Calculated properties

DFT-LDA run on Ag2Cu7 (Immm), (110) surface, 6.3 Å film finished: work function Φ = 5.1 eV
HSE06 hybrid DFT run on scandium gold germanide Sc4Au3Ge (R-3m, rhombohedral), (10-10) slab, slab thickness = 6.8 Å finished: work function Φ = 3.4 eV
r2SCAN meta-GGA run on LaRhIn intermetallic (P-62m, hexagonal), (10-10) slab, slab thickness = 13.1 Å finished: work function Φ = 2.8 eV
r2SCAN+D3(BJ)+SOC run on BaZn2AlSn intermetallic (I4mm, tetragonal), (100) slab, slab thickness = 11.5 Å finished: work function Φ = 3.5 eV
DFT-LDA run on TiAgCuAl intermetallic (P4mm, tetragonal), (110) slab, slab thickness = 8.0 Å finished: work function Φ = 4.3 eV
DFT-LDA run on cobalt germanide CoGe2, (100) film, ~7 Å thick, outermost Co replaced by Pt finished: work function Φ = 4.9 eV
HSE06 hybrid DFT run on Au4AgSn intermetallic (C2/m, monoclinic), (100) slab, slab thickness = 9.6 Å finished: work function Φ = 4.8 eV
HSE12s run on iron boride Fe3B (Pnma, orthorhombic), (010) slab, slab thickness = 6.5 Å (remark: doubtful) finished: work function Φ = 3.6 eV
DFT-LDA run on ScIrBi (F-43m), (110) surface, 6.8 Å film finished: work function Φ = 4.0 eV
vdW-DF run on lutetium copper arsenide LuCuAs2 (P4/nmm, tetragonal), (100) slab, slab thickness = 9.5 Å finished: work function Φ = 4.4 eV
r2SCAN+D3(BJ)-ATM run on strontium calcium indium nitride Sr2Ca2In2N (I41/amd, tetragonal), (110) slab, slab thickness = 7.3 Å finished: work function Φ = 2.4 eV
r2SCAN meta-GGA run on hafnium zinc indium carbide Hf4ZnInC2 (P-6m2, hexagonal), (11-20) slab, slab thickness = 6.5 Å finished: work function Φ = 3.3 eV
r2SCAN meta-GGA run on zirconium nickel silicide ZrNi2Si2 (I4/mmm, tetragonal), (100) slab, slab thickness = 7.5 Å finished: work function Φ = 4.6 eV
HSE06 hybrid DFT run on Pd3In (Pm-3m), (311) surface, 6.0 Å film finished: work function Φ = 4.5 eV
SOGGA run on Zr2Co2Sn intermetallic, (100) film, thickness ≈ 11 Å, indices referred to the ordered cell, Ir substituted for the outermost Co finished: work function Φ = 3.6 eV
r2SCAN meta-GGA run on Mn2Fe3Ni2 intermetallic (C2/m, monoclinic), (100) slab, slab thickness = 14.8 Å (remark: not the ground state; doubtful) finished: work function Φ = 4.4 eV
r2SCAN meta-GGA run on Y6Zn5Al intermetallic (Cmmm, orthorhombic), (010) slab, slab thickness = 7.5 Å finished: work function Φ = 3.6 eV
r2SCAN meta-GGA run on TaPt intermetallic (P4/mmm, tetragonal), (101) slab, slab thickness = 18.4 Å finished: work function Φ = 4.9 eV
HSE06 hybrid DFT run on Ru5Ni3 intermetallic (P3m1, trigonal), (11-20) slab, slab thickness = 4.0 Å (remark: doubtful) finished: work function Φ = 4.1 eV
DFT-LDA run on scandium sulfide Sc3S2 (R-3m, rhombohedral), (11-20) slab, slab thickness = 5.3 Å finished: work function Φ = 2.8 eV
r2SCAN meta-GGA run on FeCoGa intermetallic (I4mm, tetragonal), (100) slab, slab thickness = 7.1 Å finished: work function Φ = 3.9 eV
HSE06 hybrid DFT run on ScZrGa4 intermetallic (Imm2, orthorhombic), (010) slab, slab thickness = 9.8 Å finished: work function Φ = 4.3 eV
TASK run on TcRb2Br2I4 (001) (C2/m, monoclinic), slab thickness = 18.9 Å (remark: doubtful: a label or description may not fit the structure that was computed) finished: work function Φ = 5.2 eV
HLE17 run on Y3PSb2 (I4/mmm), (100) surface, 8.4 Å film finished: work function Φ = 4.4 eV
GGA-PBEsol run on Sm3SbO3 (C2/m), (100) surface, 11.9 Å film finished: work function Φ = 3.7 eV
HISS run on nickel germanide Ni5Ge (C2/m, monoclinic), (100) slab, slab thickness = 7.4 Å (remark: doubtful: the run may have ended in a false, metastable or unconverged electronic or spin state) finished: work function Φ = 3.9 eV
DFT-LDA run on SrCaGa2 intermetallic (Amm2, orthorhombic), (010) slab, slab thickness = 8.2 Å finished: work function Φ = 2.2 eV
mBEEF run on NbWMo4 intermetallic (Cmm2, orthorhombic), (100) slab, slab thickness = 4.7 Å finished: work function Φ = 3.9 eV
HSE06 hybrid DFT run on iridium silicide IrSi (P21/c, monoclinic), (100) slab, slab thickness = 12.6 Å finished: work function Φ = 5.1 eV [measured: IrSi (Pnma): work function 5.08 eV (photoemission in UHV)]
GGA-PBEsol run on SnWS2Se2, Te_{Se} (2-fold site) in a sheet, x_Te = 8.33% (remark: doubtful) finished: work function Φ = 5.5 eV
HSE12 run on lanthanum gold silicide La3Au2Si4 (C2/m, monoclinic), (001) slab, slab thickness = 8.3 Å finished: work function Φ = 3.9 eV
DFT-LDA run on Nb2IrPd intermetallic, (110) film, film thickness ~8 Å finished: work function Φ = 4.5 eV